Computed values

C12H9NOS2 (P2_1/c) (at 1 GPa) was studied in HSE06+D3(BJ), where its calculated smallest direct gap equals 3.464 eV and its direction-averaged hole mass m_h (harmonic mean) equals 1.580 m0.

Within HSE12, Al6Sn5 intermetallic (R-3c) is found to have a calculated smallest direct gap of 0.706 eV.

Within DFT (r2SCAN), Cs4Li2PBi (Amm2) is found to have a calculated smallest direct gap of 1.148 eV.

Within LAK, Al4 C1 O4 (Cmc2_1) (+6.75% shear strain between [010] and [100]) is found to have a calculated smallest direct gap of 4.451 eV.

Y2In4O9 (yttrium indium oxide) (Cm) (+2% biaxial strain in the (001) plane) was studied in DFT-PBEsol, where its calculated smallest direct gap equals 1.533 eV.

H1 K1 O3 S1 (P-1) was studied in DFT (r2SCAN), where its calculated smallest direct gap equals 5.443 eV.

Within hybrid DFT (HSE06), Ba4 Bi2 Mg1 N2 Sr1 (Cmmm) is found to have a calculated smallest direct gap of 0.210 eV.

Within r2SCAN0, orthorhombic Bi2Se3 (Pnma) is found to have a calculated smallest direct gap of 2.369 eV. As measured, Bi2Se3 (rhombohedral, R-3m) has a band gap of 0.3 eV (single crystal).

Na3LaAs2 (sodium lanthanum arsenide) (P-3m1) was studied in WC, where its calculated smallest direct gap equals 1.452 eV.

Within r2SCANh, Al4 O4 Si1 (Cmc2_1) is found to have a calculated smallest direct gap of 3.903 eV and a median ħω of optical transitions of 6.848 eV.

γ-PdCl2 (P2_1/c) was studied in MN15, where its calculated smallest direct gap equals 4.585 eV.

Within DFT (LDA), beta-MoSi2 (-0.5% uniaxial strain along [11-20]) (remark: doubtful: the gap is so narrow that the bands may be crossed or inverted) is found to have a calculated smallest direct gap of 0.517 eV.

BaCu2TiS4 (I222) (at 3 GPa) was studied in sX-LDA, where its calculated smallest direct gap equals 1.609 eV.

SrCa2Tl4O9 (strontium calcium thallium oxide) (R32) was studied in evGW0@r2SCAN, where its calculated smallest direct gap equals 1.116 eV.

Within hybrid DFT (HSE06), LiLa2TaO6 (lithium lanthanum tantalum oxide) (P2_1/c) (+3.6% shear strain between [100] and [010]) is found to have a calculated smallest direct gap of 5.659 eV, an E_strain of 2.412 meV per atom and a shear stress σ_s of 1.658 GPa.

Within hybrid DFT (HSE06), CsZnP (cesium zinc phosphide) (P-6m2) (-2.4% uniaxial strain along [1-100]) is found to have a calculated smallest direct gap of 1.389 eV, a direction-averaged hole mass m_h (harmonic mean) of 0.283 m0, an E_strain of 4.634 meV per atom and a uniaxial normal stress (compression negative) of -2.169 GPa.

BeZn2Se2Te (P3m1) was studied in r2SCAN0, where its calculated smallest direct gap equals 2.663 eV.

CaPS3 (R-3) (+3% uniaxial strain along [1-100]) was studied in rev-vdW-DF2, where its calculated smallest direct gap equals 2.671 eV.

Within TASK, Al4PSb3 (R3m) is found to have a calculated smallest direct gap of 1.491 eV.

Li2SnF6 (lithium tin fluoride) (P321) was studied in RS-DDH, where its calculated smallest direct gap equals 11.09 eV.

A sheet of Ga2Te3 (on the lattice of Sb2Te3) was studied in DFT (r2SCAN), where its calculated smallest direct gap equals 0.489 eV.

Within HSE06+D3, α-N (Pa-3) (at 2 GPa) (remark: doubtful: the pseudopotential, basis or grid may have caused an error) is found to have a calculated smallest direct gap of 9.202 eV. As measured, N2 (Pa-3) has an optical gap of 8.5 eV (film, 6 K, VUV absorption).

C1 S2 (Cmce) (at 1 GPa) was studied in rVV10, where its calculated smallest direct gap equals 2.423 eV.

Within hybrid DFT (HSE06), ZrSnPtS6 (zirconium tin platinum sulfide) (P3m1) is found to have a calculated smallest direct gap of 2.065 eV.

Within QSGW, Cl (Cmce) is found to have a calculated smallest direct gap of 6.477 eV.

C2 Cl3 N1 (Cmc2_1) (at 3 GPa) was studied in mBEEF, where its calculated smallest direct gap equals 5.088 eV.

C6H4ClN3 (P-1) was studied in HSE06+D3(BJ), where its calculated smallest direct gap equals 3.726 eV and its direction-averaged hole mass m_h (harmonic mean) equals 3.829 m0.

Within PBE0, CH2ClI (Pna2_1) (+1% biaxial strain in the (001) plane) is found to have a calculated smallest direct gap of 5.421 eV.

Within evGW0@r2SCAN, As3 B4 Ga2 Sb3 (P3m1) is found to have a calculated smallest direct gap of 0.993 eV.

Br1 Sb1 Se1 (P6_3mc) was studied in rev-vdW-DF2, where its calculated smallest direct gap equals 0.890 eV.

Within GW (G₀W₀@HSE06), YInPb2O7 (yttrium indium lead oxide) (Imma) is found to have a calculated smallest direct gap of 1.643 eV.

Within GW (G₀W₀@HSE06), MgHg2Zn3S6 (magnesium mercury zinc sulfide) (Pmm2) (at 2 GPa) is found to have a calculated smallest direct gap of 2.423 eV.